DFT results

crystal  space group  system  measured  functional  volume [Å³/atom]
Cu2SSe  P3m1, no. 156  -0.75% biaxial strain in the (0001) plane  -  LDA  17
SnSi3C4  P3m1, no. 156  -  -  GFN1-xTB (tight binding)  12
K3Bi  Fm-3m  at 2 GPa  K3Bi (P63/mmc) at ambient pressure: volume 45.17 Å³/atom (diffraction)  PBEsol  34
B2 MgAg  Pm-3m, no. 221  -  volume 18.00 Å³/atom (diffraction)  PBE  19
Hg2SeTe  P3m1, no. 156  -  -  Stillinger-Weber (force field)  31
Na2ZnSiO4  Pc, no. 7  -  volume 12.51 Å³/atom (diffraction)  r2SCAN  12
LaNiO3  R-3c  -  volume 11.25 Å³/atom (diffraction)  PBEsol  11
BaSrAsCl  P4/mmm, no. 123  -  -  r2SCAN  33
Sc2RuAlO6  I4/m, no. 87  -  -  PBE  10
Cu2ZrP2  P-3m1, no. 164  -  -  PET-OMAD-S (machine-learned potential)  15
Sn2SeTe  P4/mmm, no. 123  at 1.5 GPa  -  PET-OMat-S (machine-learned potential)  30
MgZnO2  P3m1, no. 156  at 10 GPa  -  PBE  11